Simulation summary

Q: What does PET-MAD-S 1.6+D3(BJ) (machine-learned potential) give for WTeSe in C2/m?
A: The volume is 23 Å³ per atom.

Task: estimate the GGA-PBEsol result for ordered Mg₀.₅Zn₁.₅Cd₃In₃ in P1, triclinic.
Answer: density of states within about 0.4 eV of the Fermi level 0.350 states/eV per atom

Task: estimate the GFN1-xTB (tight binding) result for ordered AlP₀.₅As₀.₂₅Sb₀.₂₅ in Pm, monoclinic.
Answer: highest zone-centre vibration of the computed cell 415.9 cm⁻¹

Q: What does r2SCAN+D3(BJ)-ATM give for Al3GaN2P2 in P3m1?
A: The formation energy is -0.7 eV per atom.

Q: What does GGA-PBEsol give for Br4 K1 Sc1 in Cmmm, orthorhombic?
A: The calculated band gap is 2.2 eV.

Task: estimate the r2SCAN+rVV10 result for rhombohedral CrCl₃ in R3̄, rhombohedral.
Answer: volume 22 Å³ per atom
In the lab, CrCl3 (P3212) shows a volume of 22.60 Å³/atom (diffraction).

Task: estimate the GGA-PBEsol result for a (112̄0) slab of Fe1 Ni1 Rh2 in P6̄m2, hexagonal (t_film = 3.9 Å) (remark: doubtful).
Answer: work function 4.6 eV

Q: What does MS2 give for a sulfur atom occupying a nitrogen lattice site (site 1 of 6) in N2 Sc1 Ti1 in P3m1, trigonal (doped with 16.7% sulfur)?
A: The density of states within about 0.4 eV of the Fermi level is 0.306 states/eV per atom.

Task: estimate the revTPSS result for a (110) slab of N3 Na1 Si2 in Cmc2₁, orthorhombic (t_film = 4.8 Å).
Answer: calculated smallest direct gap 3.254 eV

Q: What does GGA-PBE give for a (112̄0) slab of C1 Ca1 F1 K1 O3 in P6̄m2, hexagonal (t_film = 12.9 Å)?
A: The surface energy is 0.4 J/m².

Task: estimate the WC result for a (112̄0) slab of ordered In₀.₅Al₀.₅Sb in P3m1, trigonal (t_film = 8.9 Å).
Answer: calculated smallest direct gap 1.327 eV

Task: estimate the GGA-PBEsol result for ordered PtSi₀.₂₅Ge₀.₇₅ in Pm, monoclinic.
Answer: density of states within about 0.4 eV of the Fermi level 0.264 states/eV per atom

Q: What does r²SCAN give for LiCuS in P42/mmc?
A: The volume is 14 Å³ per atom.

Task: estimate the rigid-ion Morse (force field) result for a (100) slab of ordered Mg₀.₅Zn₀.₅O in Ama2, orthorhombic (t_film = 8.2 Å).
Answer: surface energy 1.3 J/m²

Q: What does GGA-PBEsol give for a (110) slab of Na2 Se3 in Cmc2₁, orthorhombic (t_film = 5.8 Å)?
A: The electron affinity is 3.3 eV.

Q: What does GGA-PBEsol give for RuRh3Al4 in Im-3m?
A: The longitudinal speed of sound in a polycrystal is 6.801 km/s, the transverse speed of sound in a polycrystal is 3.866 km/s and the elastic Debye temperature is 542.8 K.

Q: What does WC give for a (001) slab of In in I4/mmm, tetragonal (t_film = 20.2 Å) (remark: doubtful)?
A: The density of states within about 0.2 eV of the Fermi level is 0.433 states/eV per atom.

Q: What does r²SCAN give for ordered Hf₀.₂₅Zr₀.₇₅Se₁.₇₅S₀.₂₅ in C2, monoclinic?
A: The formation energy is -1.5 eV per atom.

Task: estimate the WC result for the (111) surface of CaF2 in Fm-3m (6.4 Å film).
Answer: electron affinity 1.4 eV

Task: estimate the PBE+D3(BJ)+SOC result for a (110) slab of zincblende MgSe in F4̄3m, cubic (t_film = 4.2 Å).
Answer: ionization potential 6.4 eV

Q: What does BLYP give for a (0001) slab of trigonal Te in P3₁21, trigonal (t_film = 10.0 Å) (remark: doubtful: it includes the strain energy of another functional's geometry)?
A: The surface energy is 0.3 J/m².

Task: estimate the MACE-MPA-0+D3(BJ) (machine-learned potential) result for a bismuth atom occupying a selenium lattice site in ordered W₀.₅Mo₀.₅S₁.₇₅Se₀.₂₅ in P3m1, trigonal (site fraction 1/4).
Answer: substitution energy 1.6 eV

Q: What does GGA-PBE give for a (100) slab of Cu3 Li1 in I4/mmm, tetragonal (t_film = 9.1 Å)?
A: The work function is 3.8 eV.

Q: What does GGA-PBEsol give for a (100) slab of rutile-type RuO₂ (t_film = 6.7 Å)?
A: The work function is 5.6 eV.
In the lab, RuO2 (P42/mnm) shows a work function of 4.8 eV.

Q: What does HSE06@PBE give for a (110) slab of orthorhombic tridymite (SiO₂) in C222₁, orthorhombic (t_film = 13.1 Å)?
A: The electron affinity is 4.4 eV.
When SiO2 (phase not stated) is measured, the electron affinity is 0.9 eV.

Q: What does r2SCAN+rVV10 give for a neutral mercury self-interstitial in Hg1 Mg2 in Pnma, orthorhombic (24-atom cell, Mg-rich growth conditions) (remark: doubtful: it includes the strain energy of another functional's geometry)?
A: The formation energy is 2.3 eV.

Task: estimate the GGA-PBEsol result for a thin (100)-oriented layer of Ge1 Ni2 Y2 (~8 Å thick, indexed on the ordered crystal's axes, outermost Ni replaced by Cu).
Answer: mean distance to the nearest neighbour 2.587 Å, height between the outermost atoms 6.169 Å and distance from a replaced site to the nearest atom of the rest of the film 2.534 Å

Q: What does GGA-PBEsol give for InBi in P4/nmm?
A: The volume is 29 Å³ per atom.
As measured, it has a volume of 29.88 Å³/atom (diffraction).

Task: estimate the r²SCAN result for Al1 Si2 Y2 in C2/m, monoclinic.
Answer: lattice constant a 7.016 Å, lattice constant b 8.751 Å and lattice constant c 4.074 Å

Q: What does GGA-PBE give for the (11-20) surface of 6R-CaSi2 in R-3m (9.7 Å film)?
A: The mean distance to the nearest neighbour is 2.553 Å, the distance between the film's outermost nuclei is 8.241 Å and the shortest distance between two atoms is 2.283 Å.

Q: What does r2SCAN+D3(BJ) give for a sheet of SnPt2S6 in P-31m (2 layers)?
A: The ionization potential is 6.5 eV.

Task: estimate the PET-OMat-S (machine-learned potential) result for Bi substituting for Ge (next to 4 Si) in SiGe in P-3m1 (1 in 16).
Answer: substitution energy 1.4 eV